Calculated properties

When AgLuOS (I4̄m2) is calculated with PBE, the density is 7.765 g/cm³, the mean distance to the nearest neighbour is 2.455 Å, the lattice constant a is 5.144 Å, the lattice constant c is 10.70 Å and the mean distance from the Lu site to its first shell of neighbours is 2.515 Å.

When ordered Si₀.₂₅Ge₀.₇₅O₂ (C2) ((010) in-plane biaxial strain of -0.8%) is calculated with PET-MAD-S 1.6 (machine-learned potential), the volume is 14 Å³/atom.

In experiments on unstrained NaS (β, Li2O2 type, P63/mmc), the density is 2.05 g/cm³. In experiments on unstrained NaS (P63/mmc), a = 4.494, c = 10.228 Å (X-ray rotation and powder photographs). When beta-NaS (P63/mmc) (+1% biaxial strain in the (0001) plane) is calculated with r²SCAN, the lattice constant a is 4.487 Å, the lattice constant c is 10.14 Å, the density is 2.068 g/cm³, the mean distance to the nearest neighbour is 2.520 Å, the shortest distance from S to its first shell of neighbours is 2.151 Å and the longest distance from S to its first shell of neighbours is 2.151 Å.

We ran PBEsol on a 2D sheet of lead selenide (in-plane uniaxial ε = +1%, ⊥ shortest lattice translation) and found that its electron affinity is 3.4 eV.

We ran r²SCAN on Y₂GeSiO₇ (Cm) and found that its volume is 14 Å³/atom.

When Bi₂Sb₄SeTe₈ (Cm) is calculated with SevenNet-l3i5+D3(BJ) (machine-learned potential), the bulk modulus is 38 GPa.

We ran PBE on titanium monosilicide (Cmmm) and found that its density of states within about 0.2 eV of the Fermi level is 0.598 states/eV per atom.

As measured, unstrained AgAlO2 (orthorhombic β, Pna21) has a band gap of 2.95 eV. We ran PBE on silver aluminate (P6₃/mmc) ((0001) in-plane biaxial strain of +1.5%) and found that its theoretical band gap is 1.6 eV.

When MnFe2Si (Fm-3m) (+2.4% uniaxial strain along [111]) is calculated with PBEsol, the density of states within about 0.2 eV of the Fermi level is 1.000 states/eV per atom, the mean Fermi velocity is 1.309 10⁵ m/s, the spin polarisation near the Fermi level is 97.84 %, the largest spin moment on one atom is 2.422 μB, the energy relative to the unstrained cell is 7.939 meV/atom and the uniaxial stress, positive in tension is 9.723 GPa.

We ran PW91 on a 2D sheet of GeBi₂Te₄ (in-plane uniaxial ε = +0.8%, ⊥ shortest lattice translation) and found that its electron affinity is 4.1 eV.

When GaAlP2 (P3m1) (at 2 GPa) is calculated with PET-OMAD-S (machine-learned potential), the volume is 20 Å³/atom.

We ran PBE on AuCu5Sn6 (C2/m) (+3% biaxial strain in the (010) plane, other dimensions held) and found that its mean distance to the nearest neighbour is 2.699 Å, its shortest distance from Cu to its first shell of neighbours is 2.605 Å and its longest distance from Cu to its first shell of neighbours is 2.876 Å.

We ran PBE on CrVB₇C (Pm) (remark: doubtful: it includes the strain energy of another functional's geometry) and found that its energy of formation is -0.2 eV/atom.

When Al2SnO5 (Cmcm) is calculated with MACE-MPA-0 (machine-learned potential), the bulk modulus is 174 GPa.

When WTiO₅ (I4mm) (lattice fixed to that of HfWO₅) is calculated with r²SCAN+rVV10 (remark: doubtful), the mean electron mass is 0.44 m_e.

We ran PBEsol on Ir₂MgO₄ (Fd3̄m) ((001) in-plane biaxial strain of +2%) (remark: doubtful) and found that its mean electron mass is 0.52 m_e.

We ran HSE06 on Sn₃PbBa₂O₉ (P4/mmm) and found that its theoretical smallest direct gap is 2.825 eV.

Measurements on unstrained ZnSnF6 (R-3) find a volume of 13.55 Å³/atom (diffraction). When zinc hexafluorostannate (Pm) ((100) in-plane biaxial strain of +2%) is calculated with PBE+D3(BJ), the volume is 14 Å³/atom.

We ran MACE-MPA-0 (machine-learned potential) on TiZrSr₂O₆ (P4/mmm) and found that its energy of formation is -3.3 eV/atom.

When D022 niobium trialuminide is calculated with PW91, the density of states within about 0.2 eV of the Fermi level is 0.136 states/eV per atom.

We ran PBE on SnSi₅C₆ (P3m1) ([0001] axis strained uniaxially by +2%) and found that its lattice constant a is 3.171 Å, its lattice constant c is 15.99 Å, its density is 3.950 g/cm³, its mean distance to the nearest neighbour is 1.931 Å, its shortest distance from Sn to its first shell of neighbours is 2.071 Å and its longest distance from Sn to its first shell of neighbours is 2.258 Å.

When ordered Sc₀.₆Al₀.₄N (I4/mmm) is calculated with PBEsol, the volume is 10 Å³/atom.

We ran SevenNet-l3i5 (machine-learned potential) on ordered FeSe₀.₅Te₀.₅ (P6̄m2) ([11̄00] axis strained uniaxially by +3%) and found that its volume is 17 Å³/atom.

When NbW2MoTe8 (P-6m2) is calculated with r²SCAN+rVV10, the energy of formation is -0.2 eV/atom.